Calculated properties

Crystal	Symmetry	System	Method	Remark	Result	measured
HfRu3C	No. 221	Ta substitutional on Hf, 1/8 substitution	HSE03	-	density of states within about 0.4 eV of the Fermi energy 0.236 states/eV per atom	-
ScPt4Au	No. 216	-	DFT-PBEsol	-	volume 16.7 A^3/atom	-
Nb2V2S5Te3	No. 6	-	rev-vdW-DF2	-	volume 21.4 A^3/atom	-
Ag5Se (10-10)	No. 189	d_slab = 8.7 Å	rMS-RPBEl	-	WF 4.02 eV	-
PtPd9Ag2	No. 123	neutral Ag vacancy, vs. pure elements, 24 atoms/cell	PET-OMat-S (machine-learned potential)	-	ΔE_f 1.41 eV	-
UPt	R-3m	-	DFT-PBEsol	-	a-axis lattice constant 2.855 Å; c 15.21 Å; density 20.10 g/cm³; mean NN distance 2.855 Å; closest atom–atom distance 2.855 Å	-
SrMgSe2 (10-10)	No. 166	d_slab = 9.5 Å	PBEsol+D3	doubtful: the cells may differ in a second way, such as a distortion that only some of them made, so their differences needn't come from the stated change	conduction band minimum below the vacuum level 3.36 eV	-
Sc3Ni4Ge4	No. 71	As substitutional on Ge (9-fold site), 1/12 substitution	r2SCAN+rVV10	-	density of states within about 0.4 eV of the Fermi energy 0.488 states/eV per atom	-
SrIrZn2	No. 194	Al substitutional on Zn, 1/16 substitution	DFT (LDA)	-	density of states within about 0.4 eV of the Fermi energy 0.503 states/eV per atom	-
Hf2TaS2Se4	No. 156	neutral Ta vacancy, vs. pure elements, 36 atoms/cell	rev-vdW-DF2	doubtful: it includes the strain energy of another functional's geometry	ΔE_f 3.01 eV	-
CdHgSSe	No. 8	neutral Cd antisite on the Hg site (next to 3 S and 1 Se), vs. pure elements, 32 atoms/cell	TM	doubtful: it includes the strain energy of another functional's geometry	ΔE_f -0.92 eV	-
SnSi4	No. 44	Sb substitutional on Sn, 1/10 substitution	DFT-PBEsol	doubtful: it relaxed to a cell whose proportions differ from the given one's by over 8%	calculated E_LUMO − E_HOMO 0.000 eV	-
chalcopyrite AgAlSe2	No. 122	-	DFT-HSE06	-	calculated band gap 2.35 eV	band gap 2.55 eV
HfZrTaTe6	Cm	-	HSE06+D3(BJ)	-	density of states within about 0.4 eV of the Fermi energy 0.355 states/eV per atom; ΔE_mix vs. C2/m Hf2TaTe6 and C2/m Zr2TaTe6 -0.223 meV atom⁻¹	-
La2Ni4GeP3	No. 115	Si substitutional on Ge, 1/4 substitution	DFT-PBEsol	-	density of states within about 0.4 eV of the Fermi energy 0.527 states/eV per atom	-
Ti2NbRh3	No. 123	neutral Rh vacancy (14-fold site), vs. pure elements, 24 atoms/cell	DFT-PBEsol	-	ΔE_f 2.35 eV	-